Cu<sub>15</sub>Mg<sub>8</sub>NiO<sub>32</sub> (C2/m) by r2SCAN+U → maximum atomic magnetic moment μ<sub>max</sub> 2.05 Bohr magnetons, spontaneous magnetization 0.06 T
LuScN<sub>2</sub> (R-3m) by r2SCAN meta-GGA → volume 12.4 Å3/atom
BaNi<sub>3</sub>Si<sub>2</sub> (001) surface (C2/m), no spin by r2SCAN meta-GGA → γ<sub>surf</sub> 0.71 J/m2
Ag<sub>8</sub>Mg<sub>3</sub>Ga<sub>4</sub>IrF<sub>28</sub> (Pm) by HSEsol → maximum atomic magnetic moment μ<sub>max</sub> 0.11 Bohr magnetons, spontaneous magnetization 0.02 T
Mg<sub>3</sub>NF<sub>3</sub> (Pm-3m) by a hybrid's calculation of manganese's light (HSE06 ΔSCF on r2SCAN+U's structure, scaled to measurement) → Mn²⁺ emission energy 1.793 eV
Cu<sub>2</sub>MgSiS<sub>4</sub> (I-42m) by derived from HSE06, and from the study of doping limits (r2SCAN+rVV10, against HSE06's band edges) → width of the Fermi-level window between the doping limits 0.96 eV
Ti<sub>5</sub>Al<sub>2</sub>C<sub>3</sub> MAX phase, isolated Fe impurity by r2SCAN meta-GGA → dissolution energy of iron 1.16 eV, enthalpy of solution of Fe at saturation 1.36 eV, relaxation volume of the Fe solute -2.0 Å3
TiRh<sub>4</sub>CdIn<sub>2</sub> (I4/mmm) by r2SCAN meta-GGA → RMS Fermi velocity v<sub>F</sub>,rms 3.67 10⁵ m/s, plasma frequency along the a axis 3.54 eV, ω<sub>p</sub>,b 3.54 eV, plasma frequency ω<sub>p</sub> along c 2.88 eV
Ba<sub>2</sub>CuScO<sub>4</sub> (P4/mmm) by an optimally tuned hybrid with spin-orbit coupling → computed VBM–CBM gap 3.98 eV
Ge<sub>4</sub>SeS<sub>3</sub> (P-1) by r2SCAN+D4 → volumetric mass density 4.40 g/cm3, energy relative to the most stable decomposition products 21 meV/atom
orthorhombic CaZrO3 (Pnma), (010) surface by HSE06, as a correction to r2SCAN (remark: from the mean of two faces 1.3 eV apart; about 1.2 eV more on a face of like energy) → HSE06-calculated ionization energy (IE) 6.35 eV, electron affinity χ calculated with HSE06 0.70 eV
Ba2NiRh (R3m), (0001) surface by r2SCAN meta-GGA → γ<sub>surf</sub> 0.22 J/m2